Crystal & Space group & System & observed & Functional & Remark & Result \\
\hline
Si5C3 & Pm & +1% uniaxial strain along [100] & - & GFN1-xTB (tight binding) & - & density of states within about 0.2 eV of the Fermi level 0.126 states/eV per atom; energy relative to the unstrained cell 1.009 meV/atom; uniaxial stress, positive in tension 2.241 GPa \\
Y2GeSiO7 & Pm & - & - & SevenNet-0 (machine-learned potential) & - & formation energy -2.94 eV/atom \\
Cu$_{5}$Ni$_{2}$ & C2/m, No. 12 & -3% biaxial strain parallel to (001) & - & DFT-PBEsol & - & density of states within about 0.2 eV of the Fermi level 0.593 states/eV per atom \\
AgCrHfS4 & P2/m & +1.6% uniaxial strain along [100], other dimensions held & - & DFT-PBEsol & - & net magnetic moment 0.43 μB/atom \\
LiCrSi2O6 & C2/c & spins alternating (001) planes & LiCrSi2O6 (P21/c): ordered moment 2.06 μB (for Cr, by neutron diffraction) & DFT-r2SCAN & - & largest spin moment on one atom 2.377 μB; energy relative to the ferromagnetic start -2.64 meV per Cr atom \\
Pt$_{4}$ZrHf & F$\bar{4}$3m, No. 216 & - & - & PET-OMat-S (machine-learned potential) & - & formation energy -0.81 eV/atom \\
zinc-blende CdSe & F$\bar{4}$3m, No. 216 & - & band gap 1.7 eV (zincblende, 300 K) & HSE03 & - & theoretical band gap 1.26 eV \\
Nb$_{4}$AsP$_{3}$ & Cm, No. 8 & +3% biaxial strain parallel to (001) & - & DFT-PBE & doubtful & density of states within about 0.2 eV of the Fermi level 0.160 states/eV per atom \\
CdSeO$_{3}$ & Pnma, No. 62 & [010]–[100] shear strain: +1.12% & - & DFT-PBE & - & energy relative to the unstrained cell 0.094 meV/atom; shear stress 0.190 GPa \\
Ba2SrTi3O9 & Pmm2 & -1.2% uniaxial strain along [001] & - & DFT-PBE & - & longest distance from Sr to its first shell of neighbours 3.453 Å; mean transverse strain 0.264 % \\
HgIn2Te4 & Aem2 & - & HgIn2Te4 (I-4): volume 33.81 Å³/atom (diffraction) & DFT (LDA) & - & volume 33.8 Å³/atom \\
monoclinic HfO2 & P21/c & - & formation enthalpy -1144.7 kJ/mol (monoclinic, 298 K) & SevenNet-l3i5+D3(BJ) (machine-learned potential) & - & formation energy -3.63 eV/atom \\
cubic LaAlO3 & Pm-3m & -1% biaxial strain in the (001) plane & - & PET-MAD-S 1.6 (machine-learned potential) & - & lowest optical phonon at the zone centre (negative if imaginary) 158.2 cm⁻¹ \\
AlN & - & -1% biaxial strain parallel to (10$\bar{1}$0) & - & PW91 & - & mean electron effective mass 0.30 m_e \\
Al$_{2}$PdLi & Fm$\bar{3}$m, No. 225 & - & - & optB88-vdW & - & density of states within about 0.2 eV of the Fermi level 0.226 states/eV per atom; mean Fermi velocity 10.73 10⁵ m/s \\
Pt$_{3}$Zn$_{3}$Si$_{2}$ & Pmmm, No. 47 & at a pressure of 8 GPa & - & DFT-PBE & - & volume 13.9 Å³/atom \\
TiO2-II & Pbcn & +2% biaxial strain in the (100) plane & unstrained TiO2 (P42/mnm): volume 10.39 Å³/atom (300 K, diffraction) & rigid-ion Morse (force field) & - & volume 10.7 Å³/atom \\
Al$_{2}$O$_{3}$ & R$\bar{3}$, No. 148 & - & Al2O3 (phase not stated): band gap 8.7 eV (approximate value) & HSE06@PBE & - & theoretical band gap 7.47 eV \\
GaIn$_{3}$P$_{2}$As$_{2}$ & Cm, No. 8 & -2% biaxial strain parallel to (001) & - & DFT-PBE & - & longest distance from Ga to its first shell of neighbours 2.465 Å; strain normal to the (001) plane 1.673 % \\
Zn$_{2}$HgCdS$_{4}$ & P3m1, No. 156 & - & - & PET-MAD-S 1.6 (machine-learned potential) & - & lowest optical phonon at the zone centre (negative if imaginary) 23.90 cm⁻¹ \\
Pb4 S1 Se1 Te2 & P2/m & - & - & DFT-PBE & - & formation energy -0.47 eV/atom \\
PbMgAg$_{2}$ & P6$_{3}$/mmc, No. 194 & - & - & LAK & - & volume 24.7 Å³/atom \\
CuZr & Cm & +1.5% biaxial strain in the (010) plane & - & MACE-MPA-0 (machine-learned potential) & - & energy relative to the unstrained cell 2.516 meV/atom; mean in-plane stress, positive in tension 1.460 GPa \\
2H-SiC & P6$_{3}$mc, No. 186 & - & a = 3.08, c = 5.05 Å (2H (wurtzite)), density 3.2 g/cm³ (2H wurtzite, single crystal, X-ray density, X-ray diffraction) & DFT-PBE & - & lattice constant a 3.097 Å; lattice constant c 5.083 Å; density 3.155 g/cm³; mean distance to the nearest neighbour 1.896 Å; shortest distance from Si to another atom 1.896 Å \\
InPt$_{6}$As & P4/mmm, No. 123 & - & - & PET-MAD-S 1.6 (machine-learned potential) & - & elastic constant C44 44.99 GPa; Poisson's ratio (Hill average) 0.405; longitudinal speed of sound in a polycrystal 3.646 km/s; transverse speed of sound in a polycrystal 1.455 km/s; elastic Debye temperature 195.5 K \\
CuCa$_{2}$O$_{2}$Br$_{2}$ & - & two-dimensional crystal & - & DFT-PBEsol & - & work function 5.54 eV \\
TiWMoHfO$_{8}$ & Pm, No. 6 & - & - & PET-OMat-S (machine-learned potential) & - & volume 12.2 Å³/atom \\
MoNbTaP$_{3}$ & P3m1, No. 156 & - & - & DFT-PBEsol & - & density of states within about 0.2 eV of the Fermi level 0.378 states/eV per atom \\
CaV4O8 & R-3m & - & - & DFT-PBEsol & - & volume 12.0 Å³/atom \\
RuLaBa$_{2}$O$_{6}$ & R$\bar{3}$, No. 148 & - & - & DFT-PBEsol & not the ground state & formation energy -2.46 eV/atom \\
Ge & Ia-3 & - & Ge (Fd-3m): longitudinal speed of sound 5.4 km/s (low frequency), transverse speed of sound 3.1 km/s (293 K), Debye temperature 366 K & GFN1-xTB (tight binding) & - & longitudinal speed of sound in a polycrystal 4.495 km/s; transverse speed of sound in a polycrystal 2.511 km/s; elastic Debye temperature 294.5 K \\
Sn$_{3}$SiO$_{8}$ & Pmmm, No. 47 & +1% biaxial strain parallel to (010) & - & DFT-PBE & - & hole mass (harmonic mean over directions) 1.987 m_e; energy relative to the unstrained cell 3.312 meV/atom; mean in-plane stress, positive in tension 4.521 GPa \\